Simulation summary

| crystal | space group | case | method | remark | result | measured |
|---|---|---|---|---|---|---|
| AlSnF5 | P2/c | - | HSE06, on the structure from r2SCAN, of the electrons alone, at long wavelengths | - | HSE06-calculated refractive-index anisotropy Δn 0.144; refractive index n (HSE06) 1.567 | - |
| Bi3Re3O11 | Pn-3 | - | r2SCAN meta-GGA | - | magnetization M 0.0 μB/atom | - |
| CuBS2 | I-42d | carriers: electrons | a model fitted to full electron-phonon transport (PBEsol, on bands fitted to HSE06's) | - | n-type PF_max (averaged over directions, model fitted to full electron-phonon matrix elements) 24 μW/(cm K²) | - |
| RbKBaYSe3I | P21/m | - | r2SCAN meta-GGA | - | E_f -2.0 eV per atom | - |
| HgGa2 | P-3m1 | - | r2SCAN+rVV10 | - | ρ 9.46 g/cm3; decomposition energy (negative if stable) 111 meV/atom; cohesive energy 2.16 eV per atom; density of states at the Fermi energy 0.36 per eV per atom | - |
| AgAlGe2P4 | I-42m | - | HSE06+D3 | - | atomic volume 20 Å3/atom | - |
| (112) TiTaRe2 surface | P4/mmm | - | r2SCAN meta-GGA | - | surface energy γ 3.6 J/m² | - |
| (116) LuNiZnGe2 surface | I-4m2 | non-spin-polarized | DFT (PBEsol) | - | vacuum work function 4.1 eV | - |
| PbV4O9 | P4/n | temperature: 300 | Boltzmann equation in r2SCAN+U | without scattering by spins | average lattice thermal conductivity at 300 K from the Boltzmann transport equation with r2SCAN+U 4.13 W/m·K; smallest principal value of the r2SCAN+U lattice thermal conductivity tensor at 300 K 2.20 W/m·K; lattice thermal conductivity anisotropy κ_max/κ_min at 300 K (r2SCAN+U) 2.3 | - |
| Fe2MnGa | P4/mmm | - | r2SCAN meta-GGA | - | magnetization M 2.0 μB/atom | - |
| niobium dioxide bromide (NbO2Br) | Pnma | - | r2SCAN+rVV10 | - | computed Kane energy parameter of the lowest vertical band-to-band transition 0.00 eV | - |
| ordered Ga0.25Al0.75As | P-43m | - | Boltzmann equation in r2SCAN | - | off-diagonal fraction κ_OD/κ_L at 300 K (BTE, r2SCAN) 0.53 %; κ_L,max/κ_L,min at 300 K (r2SCAN, BTE) 1.00; smallest eigenvalue of the κ_L tensor at 300 K (r2SCAN-BTE) 48.58 W/m·K; mean relative phonon linewidth at 300 K (BTE, r2SCAN) 0.31 %; κ_l,avg (300 K, phonon BTE, r2SCAN) 48.58 W/m·K | - |
| Zr6NbN8 | Cm | - | r2SCAN meta-GGA | - | ρ 6.69 g/cm3; decomposition energy (negative if stable) 18 meV/atom; cohesive energy 7.05 eV per atom; density of states at the Fermi energy 0.24 per eV per atom | - |
| (311) CdZn2I6 surface | Fdd2 | - | r2SCAN+rVV10 | - | surface energy γ 0.2 J/m² | - |
| CaDy2Ta2WN6 | Cmcm | temperature: 300 | r2SCAN meta-GGA | - | largest principal value of the r2SCAN BTE lattice thermal conductivity tensor at 300 K 29.81 W/m·K; direction-averaged phonon thermal conductivity of the isotopically pure crystal at 300 K from the Boltzmann transport equation with r2SCAN 28.34 W/m·K; Γ_4ph/Γ_total of heat-carrying phonons at 300 K (r2SCAN, BTE) 4.1 %; phonon mean free path at 50% cumulative lattice thermal conductivity at 300 K (BTE, r2SCAN) 120.3 nm; r2SCAN-BTE κ_l ∥ a at 300 K 28.31 W/m·K; r2SCAN lattice thermal conductivity κ_L in the b direction at 300 K from the phonon Boltzmann equation 29.81 W/m·K | - |
| (311) Cs2SnH6 surface | Fm-3m | - | r2SCAN meta-GGA | - | surface energy γ 0.1 J/m² | - |
| aluminum nitride (AlN) | Pmn21 | - | r2SCAN meta-GGA | - | bulk elastic modulus 205 GPa | AlN (wurtzite, P63mc): bulk modulus = 202 GPa |
| (0001) ordered K0.5Na0.5Cu3S2 surface | P-3m1 | - | r2SCAN+rVV10 | - | valence band maximum below the vacuum level 4.3 eV | - |
| Bi2Sn2S5 | P-3m1 | - | r2SCAN+rVV10 | - | E_f -0.4 eV per atom | - |
| Cs2BeSnTe4 | C2/c | - | r2SCAN meta-GGA | - | shear modulus G 9 GPa; Young's modulus E 23 GPa | - |
| CaCoIn4 | Pmma | - | r2SCAN meta-GGA | - | E_f -0.2 eV per atom | - |
| CdCl2-type cadmium bromide | - | - | r2SCAN+rVV10 | - | shear modulus G 10.6 GPa; Young's modulus E 27.3 GPa | - |
| WSb2O6 | Pc | - | r2SCAN meta-GGA | - | atomic volume 14 Å3/atom | WSb2O6 (P-1): volume = 14.04 Å³/atom (295 K, diffraction) |
| KBa6Ag3Te14 | P63/mcm | - | r2SCAN+rVV10 | - | magnetization M 0.0 μB/atom | - |
| SrNd2Te4 | P2/m | - | r2SCAN+rVV10 | - | ρ 5.48 g/cm3; decomposition energy (negative if stable) 55 meV/atom | - |
| Na2CaTa2Nb2O8 | Amm2 | - | HSE06 hybrid DFT | - | computed energy band gap 2.1 eV | - |
| LiMo3N4 | R3m | - | anisotropic Eliashberg theory in r2SCAN | - | Tc within anisotropic Migdal-Eliashberg theory at the r2SCAN level 9.0 K | - |
| Ni8Mn4OS11 | P63mc | - | r2SCAN meta-GGA | - | ρ 5.01 g/cm3; decomposition energy (negative if stable) 57 meV/atom; cohesive energy 4.28 eV per atom | - |
| LaGaGeH | P3m1 | - | r2SCAN meta-GGA | - | E_f -0.6 eV per atom | - |
| Mo8O15N | P1 | - | r2SCAN, for the best-conducting or the mean polarisation | above a zero of ε1 at 2.05 eV that is too damped to count | E_pl of the lowest plasmon mode (best-conducting or average polarization) 11.36 eV | - |
| Lu3ZnAs3Te | I-43m | - | r2SCAN meta-GGA | - | E_f -1.3 eV per atom | - |
| Chevrel-phase Mo3S4 | - | - | r2SCAN meta-GGA | - | atomic volume 19 Å3/atom | volume = 18.99 Å³/atom (diffraction) |